Computed values

LDA gives tetragonal BaTiO3 (-1.5% (100) biaxial strain) a min. optical phonon freq. at Γ (imag. as negative) of -162.5 cm-1.
PBE predicts that Sr2CoGa3 (P6_3/mmc) has an E_form of -0.28 eV per atom.
SCAN gives MgZnAsCl (P3m1) a calculated Eg of 0.00 eV.
r²SCAN predicts that CaMg2As2 (P-3m1) has an average volume per atom of 23.3 Å3/atom. In the lab, it shows a volume of 23.26 Å³/atom (diffraction).